Crystal  Space group  Case  Method  Remark  Result  measured
ScGeO  -  (100) thin film, slab thickness of about 7 Å, indexed in the ordered cell, Sc atoms nearest the surface replaced with Lu  DFT-r2SCAN  -  workfunction 3.61 eV  -
TaW5  #12  neutral vacancy on the tungsten sublattice (site 3 of 3), 36-atom cell, Ta-rich growth conditions  DFT-PBEsol  -  E_form 4.08 eV  -
Sn2SiGe2  #12  (010) slab, 3.8 Å thin film  r2SCAN+rVV10  -  workfunction 4.67 eV  -
L12 TiPd3  Pm-3m  Ta substituting for Ti, 1 in 8  optB88-vdW  doubtful  density of states N(E) averaged over approximately EF ± 0.4 eV 1.074 states/eV per atom  -
SrCaO4  C2  Ba substituting for Ca, 1 in 9  HISS  -  calculated maximum bandgap in the neighbourhood of the Fermi energy 6.257 eV; calculated HOMO-LUMO gap 6.257 eV  -
Sr4Mg4GaSiSn2  #6  -  DFT-r2SCAN  -  theoretical density 3.796 g cm⁻³; average nearest-neighbor distance ⟨dNN⟩ 3.032 angstrom; a 9.182 angstrom; b lattice parameter 4.656 angstrom; c 9.183 angstrom; lattice angle β of the conventional cell 119.3 °  -
In2GaP2As  #164  neutral vacancy on the indium sublattice, 24-atom simulation cell  mBEEF  -  density of states N(E) averaged over approximately EF ± 0.4 eV 0.431 states/eV per atom  -
GaAlSe3  #36  2D sheet, N = 2 layers  rVV10  -  ionisation energy 6.12 eV  -
NaAg2PS4  I-42m  neutral Ag-on-Na antisite, 32-atom cell  DD-RSH-CAM  -  calculated maximum bandgap in the neighbourhood of the Fermi energy 2.861 eV; calculated HOMO-LUMO gap 2.861 eV  -
ScBiS2  -  (010) thin film, thickness ≈ 7 Å, indexed as {11-20} in the underlying hexagonal cell, La substituted for the outermost Sc  vdW-DF-cx  doubtful: the gap is so narrow that the bands may be crossed or inverted  calculated minimum vertical band gap 0.253 eV  -
BeHgS2  #33  (100) slab, 6.4 Å thin film  DFT-PBEsol  -  surface energy γ 0.36 J m⁻²  -
GaAl4B3N8  #8  neutral nitrogen self-interstitial, 48-atom host supercell, chemical potentials taken from the elemental phases  PET-OMat-S (machine-learned potential)  doubtful: the cell isn't fully relaxed  E_form 1.85 eV  -
Cu2ZnSiS4  Pc  Ga substituting for Si, 1 in 4  DFT (LDA)  doubtful: it includes the strain energy of another functional's geometry  ΔE_sub 0.37 eV  -
K5H4F  #71  chlorine at the fluorine position, sublattice concentration 1/5  DD-RSH-CAM  -  calculated maximum bandgap in the neighbourhood of the Fermi energy 6.809 eV; calculated HOMO-LUMO gap 6.809 eV  -
LaZnAl  Pnma  (110) surface, 7.9 Å film  DFT-PBEsol  -  workfunction 3.15 eV  -
beta-MoSi2  #180  tellurium at the silicon position, sublattice concentration 1/18  DFT-HSE06  -  calculated maximum bandgap in the neighbourhood of the Fermi energy 0.214 eV; calculated HOMO-LUMO gap 0.000 eV  -
Mg8C8GeN15  #160  two solute atoms near each other  PET-OMat-S (machine-learned potential)  -  defect pairing energy (negative when pairing is favourable) -2.928 eV  -
CaNiAgGe  #129  (100) slab, 7.9 Å thin film  DFT-r2SCAN  -  workfunction 3.25 eV  -
Si2CGe  #42  (110) slab, 9.7 Å thin film  DFT-HSE06  -  ionisation energy 5.11 eV  -
RhAl3  P42/mnm  neutral Rh vacancy, 32-atom cell, Rh-rich  rev-vdW-DF2  doubtful: it includes the strain energy of another functional's geometry  E_form 2.38 eV  -
post-perovskite MgGeO3  #63  lead at the germanium position, sublattice concentration 1/6  vdW-DF-cx  -  calculated maximum bandgap in the neighbourhood of the Fermi energy 2.122 eV; calculated HOMO-LUMO gap 2.122 eV  undoped MgGeO3 (Pbca): optical gap = 5.68 eV (polycrystal, 295 K, diffuse reflectance)
Nb4ZnSi  #124  neutral zinc on the silicon site, 24-atom host supercell, chemical potentials taken from the elemental phases  DFT-HSE06  doubtful: it includes the strain energy of another functional's geometry  E_form 2.18 eV  -
NbSeSI2  #2  2D sheet, N = 2 layers  r2SCAN+rVV10  -  EA 3.79 eV  -
Ta8RuAlC6  #187  -  DFT-PBEsol  -  density of states N(E) averaged over approximately EF ± 0.4 eV 0.354 states/eV per atom; arithmetic mean of the Voigt and Reuss shear moduli 145.8 GPa; isotropic Young's modulus in the Voigt–Reuss–Hill (VRH) scheme 371.6 GPa; elastic modulus C11 501.2 GPa; elastic modulus C12 170.1 GPa; elastic modulus C13 169.6 GPa  -